Calculated properties

DD-r²SCANH with spin-orbit coupling run on Ba2LaO6Ta in I4/m finished: bandgap difference (lowest direct − fundamental, DD-r2SCANH) = 0.13 eV
DFT-r2SCAN run on orthorhombic magnesium silicon nitride finished: G = 114 GPa, Young's modulus = 284 GPa; vs experiment: shear modulus 113 GPa (powder), Young's modulus 281 GPa (powder)
DFT-PBE run on HLaSe in P63/mmc finished: net spin moment = 0.0 μB per atom
r²SCAN+U run on Ag2MnO3 in R-3m finished: max. atomic moment = 2.86 μ_B, volume magnetization μ0M = 0.42 T, modulus of the electron spin polarization P(EF) = 73 %, magnetic energy difference ΔE = E_other − EFM (lowest-energy other order) = 9 meV per magnetic atom
DFT-r2SCAN run on ZrH in Pm-3 finished: calculated density = 6.14 g cm⁻³, decomposition energy ΔEd (compound minus competing phases) = 68 meV per atom, energy of cohesion = 4.43 eV/atom, N(EF) = 0.21 per eV per atom
DFT-r2SCAN run on Ca3PbSe4 in Pm-3m finished: cell volume per atom = 27 A^3/atom
DFT-PBE run on LiEu2CuGe2 in Imm2 finished: heat of formation = -0.4 eV/atom
DFT-r2SCAN run on RbCuNiF6 in Imma finished: max. atomic moment = 1.42 μ_B, volume magnetization μ0M = 0.00 T, modulus of the electron spin polarization P(EF) = 99 %, magnetic energy difference ΔE = E_other − EFM (lowest-energy other order) = -76 meV per magnetic atom